Calculated properties

- Mo3Ti (Cmmm): r²SCAN lattice constant a 3.158 Å, lattice constant b 4.504 Å, lattice constant c 8.842 Å, density 8.864 g/cm³, mean distance to the nearest neighbour 2.709 Å, shortest distance between two atoms 2.701 Å
- VTiHf2N4 (R-3m): r²SCAN formation energy -1.7 eV/atom
- Pb5SnSeTe2S3 (Pm): GGA-PBEsol (remark: doubtful: two programs disagree under PBEsol) electron effective mass 0.49 m_e
- PdTi5 (P4/mmm): r2SCAN+rVV10 volume 17 Å³/atom
- L10 PtV, (101) face, 15.4 Å thin film: HSE calculated band gap 0.0 eV
- Al5Rh4Ta (P4/mmm): GGA-PBEsol bulk modulus 200 GPa
- Ni8CoFe2Mn (P4/mmm), neutral Ni vacancy (site 1 of 3), 48-atom host supercell: r2SCAN+rVV10 (remark: doubtful: the cells may be in different spin or electronic states, so their differences needn't come from the stated change) density of states within about 0.4 eV of the Fermi level 0.573 states/eV per atom, spin polarisation near the Fermi level -49.28 %, net spin moment of the cell 68.49 μB
- BiSnAg2Te4 (P2/m), Bi-site Sb, substituted fraction x = 1/4: r²SCAN substitution energy 0.3 eV
- NaRb2P (P6_3/mmc): GGA-PBEsol volume 33 Å³/atom
- ZnNi2Co (R-3m): PBEsol+DMFT largest lasting moment of a d shell in the paramagnet 0.946 μB, largest instantaneous moment of a d shell 1.651 μB, mass enhancement of the quasiparticles 2.220
- AsP (P3m1), two-dimensional structure, 2-layer stack: HSE06+D3(BJ) calculated band gap 1.7 eV [measured: bulk AsP (alloy, Cmce): band gap = 0.23 eV (FTIR absorption)]
- Al2Cu2Ag (P4/mbm), (100) face, 3.6 Å thin film: r²SCAN mean distance to the nearest neighbour 2.520 Å, distance between the film's outermost nuclei 2.463 Å, shortest distance between two atoms 2.485 Å
- Sc6GeAs2Te3 (P-1), neutral Te vacancy (site 1 of 2), 36-atom host supercell: r²SCAN density of states within about 0.4 eV of the Fermi level 0.434 states/eV per atom
- NiCu3Al6 (P3m1): EAM (force field) (remark: without LO-TO splitting) highest zone-center phonon 308 cm-1
- Ti8C3N2 (C2/m), (110) face, 10.2 Å thin film: GGA-PBEsol work function 3.3 eV
- Al3In3P5Sb (P3m1), Al-site Pb (site 2 of 3), substituted fraction x = 1/12: GGA-PBEsol density of states within about 0.4 eV of the Fermi level 0.102 states/eV per atom